TASK gives Al2 As1 Cu1 S2 (space group I-4m2, No. 119) a calculated band gap of 2.06 eV.

PBEsol predicts that Pd1 V5 (space group Cmmm, No. 65) (under 4.5 GPa) has a calculated band gap of 0.00 eV.

r²SCAN+D3(BJ)+SOC gives wurtz-stannite Ag2CdSiS4 (under biaxial strain of +2.4% in the (010) plane) a calculated band gap of 1.50 eV. Experiment gives unstrained Ag2CdSiS4 (Pmn21) a band gap of 2.56 eV (powder, diffuse reflectance).

DSH gives Hg1 S1 Se1 Zn1 (space group Cc, No. 9) a calculated band gap of 1.52 eV.

HSE12s predicts that HfZrCo2Zn (space group Imm2) (+0.75% uniaxial strain along [010]) has a calculated band gap of 0.00 eV.

vdW-DF-cx gives Ba2PdCuP2 (space group P-6m2) a calculated band gap of 0.00 eV.

LDA gives As1 Au1 Sr2 (space group R-3m, No. 166) (cell parameters taken from Sr2AuP) (remark: doubtful: the gap is so narrow that the bands may be crossed or inverted) a calculated band gap of 0.02 eV.

PBEsol predicts that As1 B3 P1 Sb1 (space group P3m1, No. 156) has a calculated band gap of 0.41 eV.

LC-ωPBE gives Mg3 N2 (space group P-3m1, No. 164) a calculated band gap of 8.21 eV. Experimentally, Mg3 N2 (anti-bixbyite, Ia-3) has a band gap of 2.8 eV.

HSEsol gives Hf2 Pd1 Si2 (space group Immm, No. 71) (under 3 GPa) a calculated band gap of 0.00 eV.

HISS gives Nb1 O4 Y1 (space group C2/m, No. 12) a calculated band gap of 5.77 eV. Experiment gives Nb1 O4 Y1 (C2/c) an optical gap of 4.4 eV (luminescence excitation spectrum).

LDA gives Au1 Cu2 In6 Pd3 (space group R-3, No. 148) a calculated band gap of 0.00 eV.